{"compound": "AlB3As4", "space_group": "#44", "method": "GFN1-xTB (tight binding)", "remark": "doubtful: it relaxed to a cell whose proportions differ from the given one's by over 8%", "average volume per atom [Å^3/atom]": 16.7}
{"compound": "Cd5Se2Te3", "space_group": "I-4m2", "method": "r²SCAN+rVV10", "average volume per atom [Å^3/atom]": 32.2}
{"compound": "Cd2SnGeO6", "space_group": "#146", "method": "PET-OMat-S (machine-learned potential)", "average volume per atom [Å^3/atom]": 11.9}
{"compound": "Bi4AsTe4Cl", "space_group": "#12", "system": "-2% (100) biaxial strain", "method": "PBE+D3(BJ)", "average volume per atom [Å^3/atom]": 30.7}
{"compound": "WHf2SiO8", "space_group": "#156", "system": "at 2 GPa", "method": "optB88-vdW", "average volume per atom [Å^3/atom]": 24.9}
{"compound": "ZrTiO4", "space_group": "#115", "method": "PBE", "average volume per atom [Å^3/atom]": 10.9}
{"compound": "Ti", "space_group": "#225", "system": "+1.5% (110) biaxial strain", "expt.": "unstrained Ti (P63/mmc): volume = 17.66 Å³/atom (diffraction)", "method": "GFN1-xTB (tight binding)", "average volume per atom [Å^3/atom]": 18.6}
{"compound": "FeCo2Ni3", "space_group": "#10", "system": "+1% (001) biaxial strain", "method": "EAM (force field)", "average volume per atom [Å^3/atom]": 11.2}